{"formula": "Au2CoSn", "sg": "F-43m", "xc": "r2SCAN", "magnetic moment [μB per atom]": 0.49}
{"formula": "LaMnSb2", "sg": "P4/nmm", "case": "on the lattice of YMnSb2", "xc": "r2SCAN", "magnetic moment [μB per atom]": 0.00}
{"formula": "Sr3Cr2O8", "sg": "R-3m", "case": "uniaxial strain ∥ [0001]: +1.5%", "xc": "mBEEF", "magnetic moment [μB per atom]": 0.15, "lab value": "unstrained Sr3Cr2O8 (monoclinic, orbitally ordered, C2/c): saturation moment per atom 0.1515 μB (single crystal, in a saturating field, 1.5 K, pulsed high-field magnetisation)"}
{"formula": "Mn2Co3Sn", "sg": "P-3m1", "xc": "SCAN", "magnetic moment [μB per atom]": 1.55}
{"formula": "UPt", "sg": "Cmcm", "case": "(001) plane strained biaxially by +1.2%", "xc": "TM", "remark": "doubtful: a label or description may not fit the structure that was computed", "magnetic moment [μB per atom]": 0.60, "lab value": "unstrained UPt (CrB type, Cmcm): saturation moment per atom 0.1 μB (approximate, magnetization)"}
{"formula": "Ni", "sg": "Fm-3m", "case": "uniaxial strain ∥ [111]: -0.75%", "xc": "PBEsol", "magnetic moment [μB per atom]": 0.60, "lab value": "unstrained Ni (Fm-3m): saturation moment per atom 0.606 μB (extrapolated to 0 K)"}
{"formula": "MnCoGe", "sg": "P63/mmc", "xc": "HSE06", "magnetic moment [μB per atom]": 1.50, "lab value": "saturation moment per atom 0.92 μB (Ni2In type, approximate)"}
{"formula": "CoPd4Zn", "sg": "P4/mmm", "xc": "HISS", "magnetic moment [μB per atom]": 0.48}
{"formula": "CrMn2Ni", "sg": "Fm-3m", "xc": "revTPSS", "remark": "doubtful", "magnetic moment [μB per atom]": 1.13}
{"formula": "AgFeI4", "sg": "C2", "xc": "HSE06", "magnetic moment [μB per atom]": 0.00}
{"formula": "GeMnSe4", "sg": "C2/m", "xc": "r2SCAN", "magnetic moment [μB per atom]": 0.47}
{"formula": "Pb2FeMoO6", "sg": "Fm-3m", "case": "on the lattice of Ba2FeMoO6", "xc": "PBEsol", "magnetic moment [μB per atom]": 0.40}
{"formula": "Ti3Cu4", "sg": "I4/mmm", "xc": "LDA", "magnetic moment [μB per atom]": 0.04}
{"formula": "WMn2AlB4", "sg": "Pmmm", "xc": "BLYP", "magnetic moment [μB per atom]": 0.30}
{"formula": "Heusler TaCo2Al", "xc": "WC", "magnetic moment [μB per atom]": 0.50, "lab value": "saturation moment per atom 0.375 μB"}
{"formula": "MnVSe3", "sg": "P21/m", "case": "(001) plane strained biaxially by +2.25%", "xc": "TM", "magnetic moment [μB per atom]": 0.00}
{"formula": "Ni7Hg", "sg": "Fm-3m", "xc": "PBEsol", "remark": "doubtful", "magnetic moment [μB per atom]": 0.39}
{"formula": "Cd4MnS4Se", "sg": "I-4", "case": "AFM stacking of FM (110) layers", "xc": "HSE06", "magnetic moment [μB per atom]": 0.00}
{"formula": "Co7Ni5", "sg": "Pmm2", "case": "+3% uniaxial strain along [001]", "xc": "HISS", "magnetic moment [μB per atom]": 1.56}
{"formula": "Pd3Ni5", "sg": "Cmmm", "xc": "TM", "magnetic moment [μB per atom]": 0.58}
{"formula": "Ba3FeTa2O9", "sg": "P-3m1", "case": "+3% biaxial strain in the (0001) plane", "xc": "PBEsol", "magnetic moment [μB per atom]": 0.27}
{"formula": "ScFe6Ge4", "sg": "R-3m", "case": "↑↑ spin arrangement", "xc": "r2SCAN", "magnetic moment [μB per atom]": 1.44}
{"formula": "SrLaFeSnO6", "sg": "Pc", "xc": "PBEsol", "remark": "not the ground state", "magnetic moment [μB per atom]": 0.50}
{"formula": "W2Fe3Si", "sg": "P63/mmc", "case": "↑↑ spin arrangement", "xc": "AM05", "magnetic moment [μB per atom]": 0.75}